BeZnSeTe (space group Pmm2), +1.5% uniaxial strain along [001] | HSE06 hybrid DFT | calculated electronic band gap: 2.31 eV
trigonal MoVS2Se2 (space group #156), 4 GPa | HSE12s | calculated electronic band gap: 0.00 eV
cubic K2YO6Cl (space group #225) | DD-r2SCANH+SOC | calculated electronic band gap: 3.98 eV
cubic Pt3Rh (space group #221), 2 GPa | HSE12s+SOC | calculated electronic band gap: 0.00 eV
monoclinic chromium diarsenide (CrAs2) (space group #12), +4.5% uniaxial deformation along [001], cell otherwise fixed | HSEsol | calculated electronic band gap: 0.00 eV
CaO2 (space group Immm) | vdW-DF2 | calculated electronic band gap: 1.61 eV
monoclinic P2SSe2 (space group #12) | CAM-B3LYP | calculated electronic band gap: 3.64 eV
HfAuGa (space group F-43m), +1% biaxial strain in the (001) plane | PBEsol0 | calculated electronic band gap: 1.39 eV
CsP3 (space group I4/mcm) | HSE06 hybrid DFT | calculated electronic band gap: 2.04 eV
orthorhombic magnesium sulfate (MgSO4) (space group #31) | HSE06 hybrid DFT | calculated electronic band gap: 7.81 eV
rhombohedral MgZn4S3Se2 (space group #160) | r2SCAN+D3(BJ)-ATM | calculated electronic band gap: 2.12 eV
Al2S3 (space group Cm) | r2SCAN0 | calculated electronic band gap: 3.74 eV [experiment: Al2S3 (wurtzite): band gap = 4.1 eV (298 K)]
orthorhombic Sc2TiS4 (space group #65) | rVV10 | calculated electronic band gap: 0.00 eV
monoclinic Cd4SnGeO8 (space group #12), +1.5% biaxial strain parallel to (010), zero out-of-plane strain | optB86b-vdW | calculated electronic band gap: 0.24 eV
trigonal Pt5Se6Te4 (space group #156), uniaxially strained by +2.25% along [11-20] | HSEsol | calculated electronic band gap: 0.00 eV
tetragonal Zr2RuZn2 (space group #139) | HSE06 hybrid DFT | calculated electronic band gap: 0.00 eV
rhombohedral Pb2TeBr2 (space group #166) | DD-RSH-CAM | calculated electronic band gap: 2.50 eV
Pd2B (space group Pnnm), -3.6% biaxial strain in the (100) plane, other dimensions held | HSE06 hybrid DFT | calculated electronic band gap: 0.00 eV
tetragonal Cs2O8IBr (space group #119), +1% isotropic strain within the (001) plane | DD-RSH-CAM | calculated electronic band gap: 8.20 eV
rhombohedral Mg2HfTiO6 (space group #146) | AM05 | calculated electronic band gap: 3.90 eV
Ba2IrO4 (space group I4/mmm), -1% uniaxial strain along [110] | DFT (PBEsol) | calculated electronic band gap: 0.00 eV [experiment: Ba2IrO4 (I4/mmm): band gap = 0.11 eV (film, 295 K, optical absorption edge)]
xenotime-type lutetium phosphate | r2SCAN+rVV10 | calculated electronic band gap: 6.87 eV [experiment: band gap = 8.27 eV (approximate)]
Hg4At3Br5 (space group Cm) | HSE06+D3(BJ) | calculated electronic band gap: 2.26 eV
orthorhombic yttrium indium oxide (YInO3) (space group #62), +1.6% isotropic strain within the (010) plane | DD-r2SCANH | calculated electronic band gap: 5.21 eV [experiment: unstrained YInO3 (P63cm): band gap = 3.8 eV (powder, diffuse reflectance edge)]